## tetragonal Ca₄ZnO₅ (I4/m), (110) slab, 15.9 Å slab
DFT (PBE) results
computed band gap: 2.26 eV

## bcc Ta, neutral interstitial O atom (Oᵢ), pure-element reservoirs, 32-atom supercell
MACE-MPA-0 (machine-learned potential) results
defect formation energy: -2.72 eV

## orthorhombic VNbO₄ (Imm2)
vdW-DF-cx results
remark: doubtful: it includes the strain energy of another functional's geometry
energy of formation: -2.52 eV per atom

## orthorhombic AlGaN₂ (Pca2₁), (100) slab, 5.5 Å slab
DFT (PBE) results
electron affinity: 3.47 eV

## cubic FeNi₂O₄ (Fd3̄m)
DFT (PBEsol) results
remark: doubtful
density of states within about 0.4 eV of the Fermi level: 0.816 states/eV per atom

## Ta₂V₂TeSe₇, two-dimensional crystal
HSE06 hybrid DFT results
largest spin moment on one atom: 1.817 μB

## KSbS2 (C2/c), (001) surface, 8.8 Å film
r2SCAN meta-GGA results
ionization potential: 4.77 eV

## tetragonal AlFe₃Co₂Ni₂ (I4mm)
EAM (force field) results
volume: 11.9 Å³ per atom

## rhombohedral CsCrS₂ (R3̄m), P-for-S substitution (PS), substituted fraction x = 1/14
DFT (PBEsol) results
net spin moment of the cell: 20 μB
largest spin moment on one atom: 2.714 μB

## thortveitite-type Mg₂As₂O₇, (110) slab, 10.3 Å slab
MACE-MPA-0 (machine-learned potential) results
remark: doubtful: the cells may differ in a second way, such as a distortion that only some of them made, so their differences needn't come from the stated change
surface energy: 0.45 J/m²

## HfTiSi4 (F222), (110) surface, 8.5 Å film
DFT (PBEsol) results
surface energy: 2.38 J/m²

## In3Ga2AlN6 (Cm)
mBJ results
hole mass (harmonic mean over directions): 0.573 m_e

## orthorhombic Ag₂CS₃ (Cmc2₁)
DFT-LDA results
remark: doubtful: the gap is so narrow that the bands may be inverted
hole mass (harmonic mean over directions): 0.635 m_e

## tetragonal CaMnSn (P4/nmm), (100) slab, 8.9 Å slab
r2SCAN meta-GGA results
remark: not the ground state; doubtful: it includes the strain energy of another functional's geometry
surface energy: 1.00 J/m²

## NaTaO3 (R-3)
r2SCAN+D3(BJ) results
elastic constant C44: 32.60 GPa
Poisson's ratio (Hill average): 0.287
longitudinal speed of sound in a polycrystal: 4.864 km/s
transverse speed of sound in a polycrystal: 2.660 km/s
elastic Debye temperature: 379.2 K

## monoclinic CSi₇ (Pm)
DFT (PBE) results
density of states within about 0.4 eV of the Fermi level: 0.058 states/eV per atom

## rhombohedral Sb₂Se₂Te (R3m), biaxially strained by +3% in the (0001) plane
PBE+D3(BJ) results
lattice constant a: 4.230 Å
lattice constant c: 27.88 Å
experiment: unstrained Sb2Se2Te (R3m): a = 4.112, c = 29.495 Å (diffraction)

## cubic ZrNi₄Sn (F4̄3m), Sb-for-Sn substitution (SbSn), substituted fraction x = 1/4
r2SCAN meta-GGA results
lattice constant a: 6.877 Å
mean distance from the doped site to its 16 nearest neighbours: 2.895 Å
change in volume per atom: 0.377 %

## tetragonal Mo₅As₄ (I4/m), neutral Mo monovacancy (VMo) (12-fold site), periodic cell with 27 atoms
DFT (PBEsol) results
density of states within about 0.4 eV of the Fermi level: 0.584 states/eV per atom

## orthorhombic PtGe₂ (Pnnm), (010) slab, 6.2 Å slab
optB86b-vdW results
work function: 4.77 eV

## trigonal GaAlPSb (P3m1), (112̄0) slab, 8.2 Å slab
DFT (PBEsol) results
ionization potential: 5.07 eV

## orthorhombic Cd₄Se₃Te (Pmm2)
HSE06@PBE results
computed band gap: 1.01 eV

## tetragonal Sn₃Si (P4̄m2)
GFN1-xTB (tight binding) results
remark: doubtful: the cell and its end members may not have kept one structure
energy of mixing from Sn and Si in the I41/amd structure: -258.7 meV/atom

## GeSiO4 (P21), (001) surface, 21.4 Å film
r2SCAN meta-GGA results
electron affinity: 4.77 eV